With r²SCAN, we obtain for orthorhombic RbNpO₂(CO₃) (Pmn2₁) an E_above_hull of 0.0 meV per atom, a cohesive energy per atom of 5.87 eV atom⁻¹, a calculated density of 4.84 g/cm³ and a spin-orbit-corrected formation energy per atom of -2.502 eV atom⁻¹.

Calculations on orthorhombic La₂RhGa₃ (Fmmm) with r²SCAN yield an unscreened free-carrier plasma energy ħω_p of 2.90 eV, a minimum unscreened plasma energy over polarizations of 2.06 eV, a lowest bulk plasmon energy of 12.76 eV, a localised surface plasmon Q factor (−ε1/ε2) for 633 nm light of 0.19, a solar absorptance αs (opaque) of 42 % and a visible transmittance T_vis at a film thickness of 10 nm of 37 %.

Calculations on monoclinic La₃C₃Cl₂ (P2₁/c) with r²SCAN yield an atomic volume of 21.3 Å^3/atom.

With r²SCAN, we obtain for cubic Zr₆Zn₂₃ (Fm3̄m) an ε2^inter(0.5 eV) of 60, an ε2^inter(0.75 eV) of 33, an ε2^inter(1 eV) of 40, an ε2^inter(1.25 eV) of 50, an ε2^inter(1.5 eV) of 31 and an ε2^inter(2 eV) of 26.

With r²SCAN, we obtain for tetragonal EuCu₄P₃ (P4/mmm) an optical dielectric constant (real part, 633 nm) of 6.4 and an ε2 at 633 nm of 9.1.

Calculations on C12H17FN2O3 (P-1) with r2SCAN+rVV10 yield a compression modulus of 13 GPa.

Measurements on ZnAs2 (P21/c) find a band gap of 1.05 eV (a direct gap, at an unstated temperature, from exciton absorption spectra). With r²SCAN, we obtain for tetragonal zinc diarsenide (I4₁22) a computed minimum vertical gap between the valence and conduction bands of 1.10 eV.

Calculations on Ta2NbSb (P42/mmc) with r²SCAN yield an abs(CQ) for Nb of 3.84 MHz, a highest NQR transition frequency for Nb of 0.640 MHz, an electric field gradient Vzz at Sb of 1.69 ×10²¹ V/m², a ηQ(Sb) of 0.59, an abs(CQ) for Sb of 22.2 MHz and a highest NQR transition frequency for Sb of 6.29 MHz.

With r2SCAN+U, we obtain for monoclinic RbPu(SO₄)₂ (P2/c) a formation energy of -2.28 eV atom⁻¹.

Calculations on gadolinium-155 Mössbauer spectra of orthorhombic GdCuO₃ (Pnma) with r²SCAN yield a Gd Mössbauer isomer shift with respect to a source in SmPd₃ of 0.53 mm/s, a quadrupole coupling eQV_zz at the Gd site of 4.00 mm/s, an electric field gradient Vzz at Gd of 9.08 ×10²¹ V/m² and a ηQ(Gd) of 0.53.

With r2SCAN+rVV10, we obtain for cubic MoF6 (Im-3m) a ⟨q_Bader⟩(Mo) of 3.25 e and a ⟨q_Bader⟩(F) of -0.54 e.

Calculations on orthorhombic La₂U₂Se₇ (Imm2) with r2SCAN+rVV10 yield a ⟨q_Bader⟩(La) of 1.83 e, a ⟨q_Bader⟩(U) of 1.98 e and a ⟨q_Bader⟩(Se) of -1.09 e.